## Cd$_4$Mg$_2$S$_3$Se$_3$ (P3m1), at p = 8 GPa
r²SCAN results
CBM effective mass: 0.19 m_0

## Zn$_5$S$_3$SeTe (Imm2), under biaxial strain of -0.5% in the (001) plane
r²SCAN results
CBM effective mass: 0.16 m_0

## silicon(IV) oxide (SiO$_2$) (C2/c)
HSE06@PBE results
theoretical band gap: 7.50 eV
experimental value: SiO2 (phase not stated): band gap 9.0 eV (indirect)

## CuInSe2 (P-4m2), -2% biaxial strain in the (001) plane
PET-OMat-S (machine-learned potential) results
volume: 25.0 A^3/atom
experimental value: unstrained CuInSe2 (I-42d): volume 24.30 Å³/atom (293 K, diffraction)

## hexagonal graphite (carbon), under biaxial strain of -2.4% in the (0001) plane
optB88-vdW results
remark: without LO-TO splitting
highest phonon wavenumber at q = 0 (without LO–TO splitting): 1737 cm⁻¹
experimental value: unstrained C (graphite, P63/mmc): highest zone-centre phonon 1587 cm⁻¹ (single crystal, E1u mode, infrared-active)

## Al$_2$LuLaO$_6$ (R32), +2.4% equibiaxial strain in (0001), other strain components zero
HSE06@PBE results
remark: doubtful: the result may have an error that comes from the set-up or the analysis
theoretical band gap: 6.76 eV

## SnSc$_2$O$_5$ (Pnma)
SevenNet-l3i5 (machine-learned potential) results
shear modulus (VRH average): 31.07 GPa
VRH-averaged elastic modulus E: 82.85 GPa

## indium monophosphide (InP) (R-3m)
PET-MAD-S 1.6 (machine-learned potential) results
energy relative to zinc blende: 95.70 meV per atom